We ran DFT-PBE on a (111)-cut slab of PdAl$_2$ (slab thickness of about 14 Å) and found that its cell length a is 4.203 Å, its average distance from each atom to its closest neighbor is 2.541 Å and its z$_{max}$ − z$_{min}$ of the atomic positions is 11.50 Å.
When orthorhombic CsCu$_2$Br$_3$ (space group Cmcm) is calculated with DFT-PBE, the cell length a is 10.66 Å, the unit cell dimension b is 13.72 Å and the cell parameter along the c axis is 5.330 Å. Experiment gives it a = 9.871, b = 12.348, c = 5.813 Å (diffraction, on the paper's own axes).
We ran DFT (LDA) on monoclinic ordered Hf$_{0.25}$Ti$_{0.75}$O$_2$ (space group P2/m) and found that its cell length a is 4.601 Å, its unit cell dimension b is 3.000 Å, its cell parameter along the c axis is 9.213 Å and its angle β between the conventional lattice vectors a and c is 90.11 deg.
When zirconium carbosulfide MAX phase is calculated with DFT-PBEsol, the cell length a is 3.386 Å, the cell parameter along the c axis is 12.11 Å, the theoretical density is 6.258 g/cm^3, the average distance from each atom to its closest neighbor is 2.395 Å and the min. internuclear distance is 2.308 Å. In experiments on Zr2CS (P63/mmc), a = 3.41, c = 12.148 Å (powder XRD) and the density is 6.2 g/cm³ (theoretical density from lattice parameters).
We ran PBE+D3(BJ) on TiSSe (space group P63mc) and found that its cell length a is 3.378 Å, its cell parameter along the c axis is 11.99 Å, its theoretical density is 4.455 g/cm^3, its average distance from each atom to its closest neighbor is 2.467 Å and its average interlayer spacing is 5.993 Å.
We ran DFT-PBE on a substitutional Cl impurity at the O site (Cl$_{\mathrm{O}}$) in rutile titania (space group P4$_2$/mnm) (1 in every 16 substituted) and found that its cell length a is 4.748 Å, its cell parameter along the c axis is 3.001 Å, its average nearest-neighbor distance at the 3-coordinate dopant site is 2.405 Å and its lattice volume change on a per-atom basis is 5.407 %.
When monoclinic Hf$_2$TiSnS$_8$ (space group Cm) is calculated with PBE+D3(BJ), the cell length a is 13.09 Å, the unit cell dimension b is 3.562 Å, the cell parameter along the c axis is 12.42 Å, the theoretical density is 5.113 g/cm^3, the average distance from each atom to its closest neighbor is 2.490 Å and the angle β between the conventional lattice vectors a and c is 119.0 deg.
When a substitutional N impurity at the O site (N$_{\mathrm{O}}$) in rosiaite-type calcium metaantimonate (2.08% N-doped) is calculated with DFT-r2SCAN, the cell length a is 5.263 Å, the cell parameter along the c axis is 5.034 Å, the average nearest-neighbor distance at the 2-coordinate dopant site is 2.068 Å and the lattice volume change on a per-atom basis is 0.279 %.
When tetragonal ordered BaHf$_{0.5}$Zr$_{0.5}$O$_3$ (space group P4/mmm) is calculated with DFT-PBE, the cell length a is 4.218 Å and the cell parameter along the c axis is 8.438 Å.
We ran rev-vdW-DF2 on a substitutional Cr impurity at the Mo site (Cr$_{\mathrm{Mo}}$) (site 3 of 3) in trigonal Mo$_3$VS$_7$Se (space group P3m1) (11.1% Cr-doped) and found that its cell length a is 3.174 Å, its cell parameter along the c axis is 24.50 Å, its average nearest-neighbor distance at the 6-coordinate dopant site is 2.329 Å and its lattice volume change on a per-atom basis is -0.876 %.
When monoclinic Ga$_2$Al$_2$SiO$_8$ (space group Cm) is calculated with DFT-PBE, the cell length a is 12.23 Å, the unit cell dimension b is 2.931 Å, the cell parameter along the c axis is 9.282 Å, the theoretical density is 4.312 g/cm^3, the average distance from each atom to its closest neighbor is 1.810 Å and the angle β between the conventional lattice vectors a and c is 126.0 deg.
We ran DFT-PBE on a (100)-cut slab of ordered Hf$_{0.5}$Ti$_{0.5}$Si (thickness ≈ 7 Å, indices referred to the ordered cell) and found that its cell length a is 5.143 Å, its unit cell dimension b is 6.716 Å, its average distance from each atom to its closest neighbor is 2.498 Å and its z$_{max}$ − z$_{min}$ of the atomic positions is 5.757 Å.